DFT results

trigonal Nb4Ba5O15 [P-3m1], Na_Ba (site 3 of 3), on 1 of 5 sublattice sites; r²SCAN; total magnetic moment per cell 1 μ_B; largest atomic spin magnetic moment 0.166 μ_B
cubic Pt3Rh [Pm-3m], Pd_Pt, 8.33% Pd substitution; HSE; density of electronic states g(E) within roughly 0.4 eV on either side of the Fermi level 1.226 states/eV per atom
Föppl-structure LiO; DD-r2SCANH; theoretical largest energy gap near the Fermi level 7.041 eV; theoretical highest occupied to lowest unoccupied eigenvalue gap 7.041 eV; vs experiment: optical gap = 3.0 eV (powder, 295 K, UV/Vis diffuse reflectance)
rhombohedral ordered Ta0.75Nb0.25C [R-3m], N_C (site 4 of 5), 4.17% N substitution; HSE12; density of electronic states g(E) within roughly 0.4 eV on either side of the Fermi level 0.251 states/eV per atom
Ga3Al2N3P2 [R3m]; PET-MAD-S 1.6 (machine-learned potential); bulk elastic modulus 126 GPa
LuBiO3 [Pnma], (100) surface, 6.1 Å film; r²SCAN; theoretical lowest direct band-gap energy E_dir 3.071 eV
tetragonal SnZrMg [P4/nmm], (001) slab, 7.8 Å thick; GGA-PBEsol; specific surface energy 1.33 J/m2
orthorhombic Al3Ir [Pnma], In_Al (site 1 of 2), on 1 of 24 sublattice sites; GGA-PBEsol; lattice parameter along the a axis 7.098 angstrom; unit-cell edge length b 7.614 angstrom; cell parameter along the c axis 4.745 angstrom; average distance from the dopant site to its 3 nearest neighbors 2.695 angstrom; volumetric strain based on volume per atom 1.371 %
NbVCu2Ge4 [P4mm], neutral Cu vacancy, 32-atom cell; GGA-PBEsol; density of electronic states g(E) within roughly 0.4 eV on either side of the Fermi level 0.326 states/eV per atom
tetragonal Cu4Ni2Ca [I4/mmm], (101) slab, 11.3 Å thick; vdW-DF-cx; density of electronic states g(E) within roughly 0.2 eV on either side of the Fermi level 0.547 states/eV per atom
D022 Ni3V; GGA-PBEsol (remark: doubtful: it relaxed to a cell whose proportions differ from the given one's by over 8%); V/N 10.8 Å^3/atom; vs experiment: volume = 11.14 Å³/atom (diffraction)
rhombohedral Ga2Pt3Mg2 [R-3m], In_Ga, on 1 of 14 sublattice sites; GGA-PBEsol; density of electronic states g(E) within roughly 0.4 eV on either side of the Fermi level 0.242 states/eV per atom
tetragonal AgTaHf [P4/nmm]; MS-PBEl; density of electronic states g(E) within roughly 0.2 eV on either side of the Fermi level 0.826 states/eV per atom
tetragonal ordered Zr0.5Ti0.5NbNi2Si4 [I4mm]; MS-PBEl; density of electronic states g(E) within roughly 0.4 eV on either side of the Fermi level 0.610 states/eV per atom
cubic NiIrScMg [F-43m], (110) slab, 8.8 Å thick; HSE; work function φ 3.90 eV
tetragonal W3V3N4 [P4mm], (110) slab, 4.1 Å thick; r²SCAN; average nearest-neighbour interatomic distance 2.054 angstrom; film thickness (nucleus to nucleus) 3.382 angstrom; shortest interatomic distance d_min 2.019 angstrom